DFT results

| Compound | Symmetry | System | Method | Remark | Highest-frequency Γ mode without LO–TO splitting [1/cm] | measured |
|---|---|---|---|---|---|---|
| wurtzite GaSb | P6₃mc, no. 186 | - | PET-MAD-S 1.6 (machine-learned potential) | without LO-TO splitting | 222 | GaSb (F-43m): highest zone-centre phonon 226 cm⁻¹ (by Raman scattering, on a bulk sample) |
| In2GaPSb2 | Imm2 | - | MACE-MPA-0 (machine-learned potential) | without LO-TO splitting | 293 | - |
| Fe₂MnPd₃Ni₂ | Pmmm, no. 47 | - | MACE-MPA-0 (machine-learned potential) | not the ground state; without LO-TO splitting | 232 | - |
| Rb₆MnO₄ | P6₃mc, no. 186 | - | PET-OMat-S (machine-learned potential) | not the ground state; without LO-TO splitting | 395 | - |
| Al₂AsSb | R3m, no. 160 | strained +1.2% in shear between [0001] and [11̄00] | GGA-PBEsol | without LO-TO splitting | 356 | - |
| HgBe₃S₄ | P3m1, no. 156 | - | GGA-PBE | without LO-TO splitting | 625 | - |
| Al₄AsSb₃ | P4̄3m, no. 215 | - | PET-OMat-S (machine-learned potential) | without LO-TO splitting | 341 | - |
| Ge₅Si | Imm2, no. 44 | under biaxial strain of +1.5% in the (001) plane | r2SCAN meta-GGA | without LO-TO splitting | 385 | - |
| skutterudite IrSb₃ | - | -0.8% [111] uniaxial strain | SevenNet-0 (machine-learned potential) | without LO-TO splitting | 177 | - |
| WMoSe₆ | Pmma, no. 51 | - | PET-OMAD-S (machine-learned potential) | doubtful: it relaxed to a cell whose proportions differ from the given one's by over 8%; without LO-TO splitting | 356 | - |
| TaNbS₄ | P6̄m2, no. 187 | - | rev-vdW-DF2 | without LO-TO splitting | 399 | - |
| HfZrTi₂O₈ | P4̄m2, no. 115 | under biaxial strain of -1.6% in the (110) plane | GGA-PBEsol | without LO-TO splitting | 687 | - |
| GaAlSb2 | R3m | - | GGA-PBE | without LO-TO splitting | 307 | - |
| Ge2ZrTiO6 | P4mm | - | DFT-LDA | without LO-TO splitting | 884 | - |
| BaCl₂ | Pnma, no. 62 | - | PET-OMat-S+D3(BJ) (machine-learned potential) | without LO-TO splitting | 204 | - |
| In₂Ga₃N₅ | C2, no. 5 | - | GGA-PBE | without LO-TO splitting | 611 | - |
| Sn₄S₃Te | R3̄m, no. 166 | - | GGA-PBEsol | without LO-TO splitting | 219 | - |
| AuScSe2 | P3m1 | +2.4% biaxial strain in the (11-20) plane | GGA-PBE | doubtful: it relaxed to a cell whose proportions differ from the given one's by over 8%; without LO-TO splitting | 297 | - |
| Ga2AlN3 | P3m1 | - | PET-MAD-S 1.6 (machine-learned potential) | without LO-TO splitting | 762 | - |
| MoSiC₂ | P3m1, no. 156 | under biaxial strain of +2% in the (101̄0) plane | PET-MAD-S 1.6 (machine-learned potential) | without LO-TO splitting | 762 | - |
| Be₂HfCo | Fm3̄m, no. 225 | - | MACE-MPA-0 (machine-learned potential) | without LO-TO splitting | 510 | - |
| MgCdZn₂O₄ | Pmm2, no. 25 | -3% biaxial strain parallel to (100), zero out-of-plane strain | DFT-LDA | without LO-TO splitting | 628 | - |
| fluorite-type NiSi₂ | - | -3% uniaxial deformation along [001], cell otherwise fixed | revPBE | without LO-TO splitting | 354 | - |
| InSe | - | two-dimensional crystal, biaxial in-plane strain ε = +0.5% | GGA-PBE | without LO-TO splitting | 216 | - |